Calculated properties

tetragonal cadmium sulfide (space group P42/mnm), -3.6% uniaxial strain along [110]; r2SCAN; lowest optical phonon at the zone centre (negative if imaginary) 10.07 cm⁻¹; mean electronic relative permittivity 5.203; long-wavelength refractive index (mean over directions) 2.281; vs lab value: unstrained CdS (hexagonal, P63mc): electronic permittivity 5.3 (298 K); unstrained CdS (phase not stated): refractive index 2.5 (average over directions)
tetragonal AuAg2In (space group I-4m2); PBEsol; bulk modulus 116 GPa
tetragonal Ta3Ni (space group P4/mmm); HSE06; density of states within about 0.2 eV of the Fermi level 0.706 states/eV per atom; mean Fermi velocity 4.861 10⁵ m/s; shear modulus (Hill average) 54.96 GPa; Young's modulus (Hill average) 151.7 GPa; elastic constant C11 277.2 GPa; elastic constant C12 225.3 GPa
villiaumite (sodium fluoride), +3% biaxial strain in the (111) plane; PBEsol+D3; volume 13 Å³/atom; vs lab value: unstrained NaF (Fm-3m): volume 12.49 Å³/atom (341 K, diffraction)
trigonal Pd3AuInSn (space group P3m1); HSE06; volume 17 Å³/atom
tetragonal LuZrTi2P2 (space group I4mm); LDA; volume 16 Å³/atom
hexagonal dihafnium sulfide (space group P63/mmc); r2SCAN; lattice constant a 3.382 Å; lattice constant c 11.74 Å; density 11.11 g/cm³; mean distance to the nearest neighbour 2.627 Å; vs lab value: a = 3.37, c = 11.79 Å (X-ray diffraction), density 11 g/cm³ (x-ray)
orthorhombic MgTa2O5 (space group Cmcm); LDA; calculated band gap 0.0 eV
trigonal MgZn2SSe2 (space group P3m1), on the lattice of MgCd2SSe2; PBEsol (remark: without LO-TO splitting); top optical phonon 266 cm-1
orthorhombic PbSi3CGe3 (space group Amm2); PBEsol; bulk modulus 75 GPa
tetragonal GaAl3P2Sb2 (space group P-4m2), +2% uniaxial strain along [001]; r2SCAN+D4+SOC; energy relative to the unstrained cell 2.149 meV/atom; uniaxial stress, positive in tension 1.457 GPa
orthorhombic KHO (space group Cmc21); GW (G₀W₀@HSE06); calculated band gap 7.2 eV
orthorhombic GaAl3P3Sb (space group Pmm2); r2SCAN; calculated band gap 1.1 eV
rhombohedral PtNi2Ge4 (space group R-3m); HSE06; energy of formation -0.3 eV/atom
c-zirconium(IV) nitride (space group I-43d), -0.5% biaxial strain in the (110) plane; PBEsol; energy relative to the unstrained cell 0.822 meV/atom; mean in-plane stress, positive in tension -2.485 GPa
tetragonal MgCdS2 (space group P4/mmm), on the lattice of MgCdSe2; r2SCAN; mean distance to the nearest neighbour 2.797 Å; mean distance from the S site to its 6 nearest neighbours 2.798 Å
tetragonal LaZnN (space group P42/mmc), on the lattice of LaNiN; rSCAN; density of states within about 0.2 eV of the Fermi level 0.653 states/eV per atom
Al2AsSb (space group P-4m2), +1.2% biaxial strain in the (001) plane; r2SCAN; lowest optical phonon at the zone centre (negative if imaginary) 87.67 cm⁻¹; mean lattice thermal conductivity at 300 K 52.74 W/(m K); lattice thermal conductivity across the c axis at 300 K 56.01 W/(m K); lattice thermal conductivity along the c axis at 300 K 46.19 W/(m K); mean lattice thermal conductivity at 300 K with a single isotope of each element 54.38 W/(m K)
1T-HfSe2 (space group P-3m1); r2SCAN+rVV10; lowest optical phonon at the zone centre (negative if imaginary) 106.4 cm⁻¹
rhombohedral V3Mo3Sb2 (space group R32); PET-OMat-S (machine-learned potential); shear modulus (Hill average) 95.70 GPa; Young's modulus (Hill average) 246.4 GPa; elastic constant C11 318.9 GPa; elastic constant C12 130.9 GPa; elastic constant C13 131.6 GPa; elastic constant C33 314.5 GPa
rhombohedral ZrTi2NbN4 (space group R3m); PET-OMAD-S (machine-learned potential); volume 10 Å³/atom
AuSb (space group I4/mmm); RPA@r2SCAN; energy of formation 0.0 eV/atom
KTl2TaSe4 (space group I-42m); r2SCAN+D3(BJ); volume 31 Å³/atom
hexagonal NbWIr6 (space group P-6m2); LDA; volume 14 Å³/atom